Simulation summary

HSE06 run on VS₃O₉ [Cc] finished: theoretical band gap = 1.56 eV
r2SCAN+U run on CrGeVO₆ [P4₂nm] finished: band gap pressure coefficient = -9.8 meV/GPa, theoretical ∂Eg/∂(ln V) = 2.25 eV, theoretical direct band gap deformation potential ∂Eg,dir/∂ln V = 2.25 eV, d ln μ/d ln V of the magnetic moment μ = 0.29, bulk modulus = 229 GPa
r2SCAN+rVV10 run on SnS₂ [P6₃/mmc] finished: bulk modulus = 18.4 GPa [measured: SnS2 (berndtite, P-3m1): bulk modulus = 29 GPa (single crystal, isothermal, linear P-V fit to 5 GPa, static compression)]
r²SCAN run on Mg₂Ni₃Rh [P6₃/mmc] finished: reflectivity at 450 nm = 60 %, reflectivity at 550 nm = 61 %, reflectivity at 633 nm = 61 %, reflectivity at 650 nm = 61 %
HSE06 run on EuMo(PO₄)₂ [P1̄] finished: theoretical band gap = 0.00 eV
r²SCAN run on La4CoInBi [Cmcm] finished: ωp = 2.42 eV, rms Fermi velocity ⟨v_F²⟩^(1/2) = 3.38 ×10⁵ m/s, figure of merit ρ0λ = 30.0 ×10⁻¹⁶ Ω m², min. plasma freq. = 1.98 eV, max. plasma freq. = 2.75 eV, electrical resistivity times electron mean free path (ρ·λ) for transport along the best axis = 24.8 ×10⁻¹⁶ Ω m²
r2SCAN+rVV10 run on C₁₁H₁₂AgBrN₂ [P1̄] finished: electron effective mass m* = 6.50 m_e
r2SCAN+U shifted to the HSE06 gap run on RaFe2AmO5 [P4/nmm] finished: real part of the refractive index at 589 nm with the electric field perpendicular to c = 2.29, refractive index n in the crystallographic c direction at λ = 589 nm = 2.25
r²SCAN run on BaTi₄O₉ [Pmmn] finished: G-modulus = 59.8 GPa, tensile modulus = 159 GPa, Poisson ratio = 0.33, mass per unit volume = 4.50 g/cm³, bulk modulus = 152 GPa, universal elastic anisotropy index = 0.33 [measured: density = 4.55 g/cm³ (298 K)]
HSE06 run on Ag₃AmF₈ [C2/m] finished: theoretical lowest direct bandgap = 0.88 eV
r²SCAN run on MgAl₂S₄ [I4̄] finished: theoretical band gap = 3.84 eV [measured: MgAl2S4 (Pnma): band gap = 4.33 eV (single crystal, 13 K, optical absorption)]
r²SCAN run on SrPbHgO₂Cl₂ [Cm] finished: band gap pressure coefficient = 28.8 meV/GPa, theoretical ∂Eg/∂(ln V) = -1.22 eV, theoretical direct band gap deformation potential ∂Eg,dir/∂ln V = -1.13 eV, bulk modulus = 42.3 GPa
r²SCAN run on ThAl₂ [P6/mmm] finished: E_form = -0.50 eV per atom [measured: formation enthalpy = -140 kJ/mol, or -0.485 eV/atom (298 K, direct synthesis calorimetry)]
r2SCAN+U shifted to the HSE06 gap run on CdFe₂AsO₄ [C2/c] finished: index of refraction at 589 nm for light polarized 4° from the c-axis = 0.41, b-axis refractive index at 589 nm = 2.82, refractive index (589 nm, nearly ⊥ bc plane) = 2.82
r2SCAN+rVV10 run on P₂S₃ [Pmn2₁] finished: bulk-to-shear modulus ratio = 2.20, P-wave velocity VP = 3.72 km s⁻¹, transverse sound velocity = 1.98 km s⁻¹, average elastic wave velocity vm = 2.21 km s⁻¹, ΘD = 226 K, amorphous limit of the lattice thermal conductivity = 0.50 W/mK
r²SCAN run on Co₃NiRh₄ [I4/mmm] finished: unscreened free-electron (Drude) plasma energy = 6.87 eV, smallest eigenvalue of the unscreened plasma frequency tensor = 6.48 eV, LSPR quality factor −ε′/ε″ (λ = 633 nm) = 0.43, αs (opaque sample) = 28 %, daylight transmission at 10 nm thickness = 15 %, hyperbolic window width = 0.00 eV
r2SCAN+U run on Rb2Cr3MoF12 [C2/m] finished: NN Cr–F separation = 1.94 Å, NN Mo–F separation = 2.04 Å, NN Rb–F separation = 2.80 Å
r²SCAN run on La₂ZnSnO₆ [R3̄] finished: electron effective mass in the ab plane = 0.65 m_e, electron effective mass along the c axis = 0.43 m_e
r2SCAN+rVV10 run on Rb14Ba2O9 [P-3] finished: electron effective mass m* = 0.43 m_e
r2SCAN+rVV10 shifted to the HSE06 gap run on Na₂AgCaBr₅ [Cmc2₁] finished: RI (long-wavelength limit) = 1.78, electronic part of the relative permittivity (εel) = 3.16, 589 nm refractive index = 1.81, birefringence in the long-wavelength limit = 0.013, optical birefringence at 589 nm = 0.014, Abbe number Vd = 31
r²SCAN run on V₂Pd₄Au₃ [C2/m] finished: d ln μ/d ln V of the magnetic moment μ = 1.31, bulk modulus = 163 GPa
r²SCAN run on Au₂BiP₂ [Cmcm] finished: Bader partial charge averaged over Au sites = -0.28 e, Bader partial charge averaged over Bi sites = 0.45 e, Bader partial charge averaged over P sites = 0.06 e
r2SCAN+U+rVV10 run on RbTl₃Mn₂Cl₉ [P3̄m1] finished: V/N = 29.6 Å³/atom
r²SCAN run on Pr₂Ga [Pnma] finished: Bader partial charge averaged over Pr sites = 0.91 e, Bader partial charge averaged over Ga sites = -1.81 e